{"compound": "hexagonal InGaO3", "space_group": "P63/mmc", "method": "G0W0 from r2SCAN", "electrons' onset of fast impact ionisation by G0W0 [eV]": 11.72, "theoretical band gap by G0W0, as the ionisation rates use it [eV]": 3.72, "holes' onset of fast impact ionisation by G0W0 [eV]": 11.6, "lifetime of electrons 15 eV above the conduction bottom by G0W0 [fs]": 3.59, "measured": "InGaO3 (β-Ga2O3 type, C2/m): band gap = 3.3 eV (approximate)"}
{"compound": "wurtzite InP", "space_group": "P63mc", "method": "G0W0 from r2SCAN", "electrons' onset of fast impact ionisation by G0W0 [eV]": 5.74, "theoretical band gap by G0W0, as the ionisation rates use it [eV]": 1.48, "holes' onset of fast impact ionisation by G0W0 [eV]": 4.6, "lifetime of electrons 15 eV above the conduction bottom by G0W0 [fs]": 0.48, "measured": "InP (P63mc): band gap = 1.42 eV (nanostructure, 300 K, photoluminescence)"}
{"compound": "BaMg₂S₃", "space_group": "Immm, orthorhombic", "method": "G0W0 from r2SCAN", "electrons' onset of fast impact ionisation by G0W0 [eV]": 8.87, "theoretical band gap by G0W0, as the ionisation rates use it [eV]": 3.79, "holes' onset of fast impact ionisation by G0W0 [eV]": 10.8, "lifetime of electrons 15 eV above the conduction bottom by G0W0 [fs]": 0.74}
{"compound": "Sr3MoO6", "space_group": "P21/c", "method": "G0W0 from r2SCAN", "electrons' onset of fast impact ionisation by G0W0 [eV]": 9.46, "theoretical band gap by G0W0, as the ionisation rates use it [eV]": 4.29, "holes' onset of fast impact ionisation by G0W0 [eV]": 14.1, "lifetime of electrons 15 eV above the conduction bottom by G0W0 [fs]": 1.27}
{"compound": "BaZnCl₄", "space_group": "Pnna, orthorhombic", "method": "G0W0 from r2SCAN", "electrons' onset of fast impact ionisation by G0W0 [eV]": 11.44, "theoretical band gap by G0W0, as the ionisation rates use it [eV]": 7.72, "holes' onset of fast impact ionisation by G0W0 [eV]": 13.4, "lifetime of electrons 15 eV above the conduction bottom by G0W0 [fs]": 1.62}
{"compound": "MgSb₂Te₄", "space_group": "R3̄m, rhombohedral", "method": "G0W0 from r2SCAN", "electrons' onset of fast impact ionisation by G0W0 [eV]": 3.85, "theoretical band gap by G0W0, as the ionisation rates use it [eV]": 0.85, "holes' onset of fast impact ionisation by G0W0 [eV]": 3.3, "lifetime of electrons 15 eV above the conduction bottom by G0W0 [fs]": 0.43}
{"compound": "Mg₂CdO₃", "space_group": "Immm, orthorhombic", "method": "G0W0 from r2SCAN", "electrons' onset of fast impact ionisation by G0W0 [eV]": 12.17, "theoretical band gap by G0W0, as the ionisation rates use it [eV]": 4.09, "holes' onset of fast impact ionisation by G0W0 [eV]": 17.5, "lifetime of electrons 15 eV above the conduction bottom by G0W0 [fs]": 3.51}
{"compound": "Mo2Se3S", "space_group": "P3m1", "method": "G0W0 from r2SCAN", "electrons' onset of fast impact ionisation by G0W0 [eV]": 4.54, "theoretical band gap by G0W0, as the ionisation rates use it [eV]": 1.17, "holes' onset of fast impact ionisation by G0W0 [eV]": 4.0, "lifetime of electrons 15 eV above the conduction bottom by G0W0 [fs]": 0.51}
{"compound": "pretulite (scandium phosphate)", "method": "G0W0 from r2SCAN", "electrons' onset of fast impact ionisation by G0W0 [eV]": 9.88, "theoretical band gap by G0W0, as the ionisation rates use it [eV]": 8.02, "holes' onset of fast impact ionisation by G0W0 [eV]": 18.7, "lifetime of electrons 15 eV above the conduction bottom by G0W0 [fs]": 1.56, "measured": "band gap = 7.2 eV"}
{"compound": "Mg3SeS2", "space_group": "P-3m1", "method": "G0W0 from r2SCAN", "electrons' onset of fast impact ionisation by G0W0 [eV]": 9.05, "theoretical band gap by G0W0, as the ionisation rates use it [eV]": 3.93, "holes' onset of fast impact ionisation by G0W0 [eV]": 12.1, "lifetime of electrons 15 eV above the conduction bottom by G0W0 [fs]": 0.74}
{"compound": "1T-HfS2", "space_group": "P-3m1", "method": "G0W0 from r2SCAN", "electrons' onset of fast impact ionisation by G0W0 [eV]": 5.98, "theoretical band gap by G0W0, as the ionisation rates use it [eV]": 1.90, "holes' onset of fast impact ionisation by G0W0 [eV]": 4.2, "lifetime of electrons 15 eV above the conduction bottom by G0W0 [fs]": 0.57, "measured": "band gap = 1.96 eV (indirect)"}
{"compound": "Mg2SnGeP4", "space_group": "I-4", "method": "G0W0 from r2SCAN", "electrons' onset of fast impact ionisation by G0W0 [eV]": 4.98, "theoretical band gap by G0W0, as the ionisation rates use it [eV]": 2.46, "lifetime of electrons 15 eV above the conduction bottom by G0W0 [fs]": 0.45}